At the GGA-PBE level, HfSe₂ (#137) (at a pressure of 2 GPa) shows a V/N of 23.4 Å³ per atom.
According to GGA-PBE, NdMn2BP (Cmcm) has a V/N of 14.4 Å³ per atom.
According to PET-MAD-S 1.6 (machine-learned potential), NbNi₃ (#59) (-3% isotropic strain within the (001) plane) has a V/N of 11.7 Å³ per atom. In experiments on unstrained NbNi3 (Pmmn), the volume is 12.44 Å³/atom (diffraction).
According to GGA-PBE, Li5TaO5 (C2/m) (-1.6% uniaxial strain along [100]) has a V/N of 9.8 Å³ per atom.
According to SevenNet-0 (machine-learned potential), WSiC2 (P3m1) (-2% biaxial strain in the (0001) plane) has a V/N of 11.3 Å³ per atom.
According to DFT-LDA, Al₂PAs (#115) has a V/N of 21.1 Å³ per atom.
According to GGA-PBE, Mn₃Co₂O₅ (#166) (-1.5% isotropic strain within the (112̄0) plane) has a V/N of 10.1 Å³ per atom.
According to GGA-PBEsol, PdCoSi₄ (#166) (at a pressure of 16 GPa) has a V/N of 12.9 Å³ per atom.
At the PET-OMat-S (machine-learned potential) level, Fe₄Co₅Ni (#123) (-1.5% uniaxial strain parallel to [100]) shows a V/N of 11.3 Å³ per atom.
At the DFT-LDA level, α-Fe (+1.5% uniaxial strain parallel to [110]) shows a V/N of 10.5 Å³ per atom. Experiment gives unstrained Fe (Im-3m) a volume of 11.73 Å³/atom (diffraction).
According to GGA-PBE, ZrTiN2 (P4/mmm) has a V/N of 11.0 Å³ per atom.
At the GGA-PBE level, PtCuAl3 (P3m1) (+2% biaxial strain in the (0001) plane) shows a V/N of 16.3 Å³ per atom.
At the r2SCAN meta-GGA level, Hf₂TiCN₂ (#44) (+0.75% isotropic strain within the (001) plane) shows a V/N of 11.3 Å³ per atom.
At the SevenNet-l3i5 (machine-learned potential) level, HfGeSi₂O₈ (#119) shows a V/N of 10.4 Å³ per atom.
At the PET-OMAD-S (machine-learned potential) level, MgLu2C2 (P-3m1) shows a V/N of 14.7 Å³ per atom.
According to GGA-PBEsol, MnFe (#123) (remark: doubtful) has a V/N of 10.2 Å³ per atom.
According to GGA-PBE, rock-salt NaCl (Fm-3m) (at 2 GPa) has a V/N of 21.3 Å³ per atom. Experimentally, NaCl (Fm-3m) at ambient pressure has a volume of 22.43 Å³/atom (diffraction).
At the PET-OMAD-S (machine-learned potential) level, SiGe (#44) shows a V/N of 21.2 Å³ per atom.
At the GGA-PBEsol level, zinc-blende CdSe (#216) (at a pressure of 6 GPa) shows a V/N of 25.7 Å³ per atom. In experiments on CdSe (P63mc) at ambient pressure, the volume is 28.05 Å³/atom (diffraction).
According to GGA-PBEsol, LiAsSe₂ (#12) has a V/N of 20.6 Å³ per atom. As measured, LiAsSe2 (Cc) has a volume of 21.74 Å³/atom (100 K, diffraction).
At the GGA-PBE level, MnNi2O3 (P-3m1) shows a V/N of 9.8 Å³ per atom.
At the PET-MAD-S 1.6 (machine-learned potential) level, HgZnTe₂ (#156) shows a V/N of 31.9 Å³ per atom.
At the rVV10 level, InBN₂ (#187) shows a V/N of 15.5 Å³ per atom.
At the GGA-PBEsol level, Ni₃In₂PBr (#160) (-1% isotropic strain within the (0001) plane) shows a V/N of 16.1 Å³ per atom.